Computed values

## LiMgPdSn in F4̄3m
DFT (LDA) results
density of states within about 0.2 eV of the Fermi energy: 0.261 states/eV per atom
mean magnitude of the group velocity on the Fermi surface: 9.907 10⁵ m/s

## Hf2Mn3Fe in R-3m
hybrid DFT (HSE06) results
remark: doubtful
lowest Γ-point phonon frequency excluding acoustic modes (imaginary reported as negative): 98.75 1/cm

## MgCN₂ (magnesium cyanamide) in I4̄2d
DFT (r2SCAN) results
formation energy per atom: -0.69 eV per atom
experiment: MgCN2 (R-3m): formation enthalpy -61 kcal/mol (298 K)

## Ga₃AlPAs₃ in Pmm2, +3% biaxial strain in the (001) plane
optB86b-vdW results
average volume per atom: 23.2 Å³ per atom

## Cr4N in Cmmm, at 7.5 GPa
MACE-MPA-0 (machine-learned potential) results
remark: without LO-TO splitting
highest-frequency Γ mode without LO–TO splitting: 644 1/cm

## ScRhAu₂ in P4/mmm, -1.5% uniaxial strain along [110]
AM05 results
density of states within about 0.2 eV of the Fermi energy: 0.136 states/eV per atom
elastic strain energy: 1.703 meV atom⁻¹
uniaxial stress σ (positive in tension): -2.897 GPa

## Cd₂HgIn₃Sb₃S₃ in Cm
TPSS results
remark: doubtful: it includes the strain energy of another functional's geometry
formation energy per atom: -0.22 eV per atom

## Ca₄CdCuO₆ in C2/m
TPSS results
computed energy gap: 0.59 eV

## Ti₃Mn in Immm, at 6 GPa
DFT (r2SCAN) results
a: 3.011 angstrom
b: 4.376 angstrom
lattice parameter c: 8.845 angstrom
D_calc: 5.659 g/cm³
mean distance to the closest neighbouring atom: 2.481 angstrom
shortest Ti–neighbor distance in the first coordination shell: 2.423 angstrom

## In₂Al₃N₄Sb in R3m
DFT (LDA) results
average volume per atom: 15.0 Å³ per atom

## ordered Ba₀.₅Sr₀.₅Te in P4/mmm
DFT (r2SCAN) results
average volume per atom: 41.1 Å³ per atom

## NiPt₃Cu₈ in P3̄m1
hybrid DFT (HSE06) results
computed energy gap: 0.00 eV

## Ni₂AuZn₃ in P4/mmm, on the lattice of Ni2AuCu3
hybrid DFT (HSE06) results
remark: doubtful
density of states within about 0.2 eV of the Fermi energy: 0.282 states/eV per atom

## Ca₂Ag₈ZnHg in P6̄m2
hybrid DFT (HSE06) results
lowest Γ-point phonon frequency excluding acoustic modes (imaginary reported as negative): 36.49 1/cm

## ordered Hf₀.₂Zr₀.₈ in Immm
hybrid DFT (HSE06) results
remark: without LO-TO splitting
highest-frequency Γ mode without LO–TO splitting: 182 1/cm

## In4AlN5 in R3m
hybrid DFT (HSE06) results
effective mass of electrons: 0.10 mₑ

## beta-gallia, +1% biaxial strain in the (001) plane
DFT (r2SCAN) results
average volume per atom: 10.7 Å³ per atom
experiment: unstrained Ga2O3 (C2/m): volume 10.44 Å³/atom (273 K, diffraction)

## RbY₂TlS₄ in P6̄m2
SCAN+rVV10 results
directionally averaged hole effective mass (harmonic mean): 0.954 mₑ

## ScIn₂GaN₄ in C2/m
DFT (r2SCAN) results
computed energy gap: 1.31 eV

## WN in Fm-3m
DFT (r2SCAN) results
density of states within about 0.2 eV of the Fermi energy: 0.652 states/eV per atom
mean magnitude of the group velocity on the Fermi surface: 8.201 10⁵ m/s
total energy with respect to the WC structure type: 468.7 meV atom⁻¹

## BaAs2 in P21/m, on the lattice of CaAs2
DFT-PBEsol results
computed energy gap: 0.00 eV

## Ni₂In₂SnSb in P4̄m2, on the lattice of Au2In2SnSb
DFT (r2SCAN) results
electron-phonon resistivity at 300 K: 55.8 μΩ·cm

## MgAcGeBr in R3̄m
HSE06+D3(BJ) results
computed smallest valence-to-conduction band gap at the same k-point: 1.530 eV

## Sc3Pd2Ag in P4/mmm
hybrid DFT (HSE06) results
lowest Γ-point phonon frequency excluding acoustic modes (imaginary reported as negative): 73.00 1/cm